Computed values

At the revPBE level, a neutral V_In center (site 2 of 2) in AlIn2ScO6 in R3 (40-atom simulation cell) shows a net spin moment of the cell of 2.999 μB and a largest spin moment on one atom of 0.266 μB. At the PBE0@PBE level, a nanosheet of 2H-tungsten disulfide in P6_3/mmc (4-layer slab) shows a calculated band gap of 2.30 eV. Measurements on WS2 (single layer 1H, P63/mmc) find a band gap of 2.4 eV (monolayer, film). According to PBEsol, a (100)-oriented film of TiGeSb (around 7 angstroms thick, outermost antimony swapped out for bismuth) has a mean distance to the nearest neighbour of 2.691 Å, a height between the outermost atoms of 5.848 Å and a distance from a replaced site to the nearest atom of the rest of the film of 2.974 Å. At the PBEsol level, the NiPt2Co(110) surface in Pmmm (8.6 Å thick layer) shows a density of states within about 0.2 eV of the Fermi level of 1.175 states/eV per atom, a spin polarisation near the Fermi level of -59.13 % and a largest spin moment on one atom of 2.041 μB. According to PBEsol, a (001)-oriented film of ZnMg2 (~10 Å slab cut parallel to the {0001} planes of the hexagonal parent structure) has a density of states within about 0.2 eV of the Fermi level of 0.345 states/eV per atom. At the LDA level, a nanosheet of Ge2SSe in Pm (thickness 1 layer) shows an ionization potential of 4.87 eV. Measurements on Ge2SSe (alloy, Pnma) find an ionisation energy of 5.6 eV (XPS). According to optB86b-vdW, a Sb_Pt center in CuPtAsS2 in Cmc2_1 (1-in-6 replacement) (remark: doubtful: it includes the strain energy of another functional's geometry) has a substitution energy of 1.86 eV. According to LDA, Sn3S2Se4 in Cm has a lowest optical phonon at the zone centre (negative if imaginary) of 52.31 cm⁻¹. At the LDA level, the (110) surface plane of tetrataenite (FeNi) (5.2 Å thick layer) shows a net magnetic moment of 1.71 μB per atom. According to PBE, AlGaIn2N4 in I-4 has a lattice constant a of 4.778 Å and a lattice constant c of 9.366 Å. According to PBEsol, a nanosheet of GaInTe2 has a lattice constant a of 4.162 Å and a height between the outermost atoms of 5.278 Å. At the PBEsol level, NbWSi4 in P21/m shows a volume of 13.9 Å³ per atom.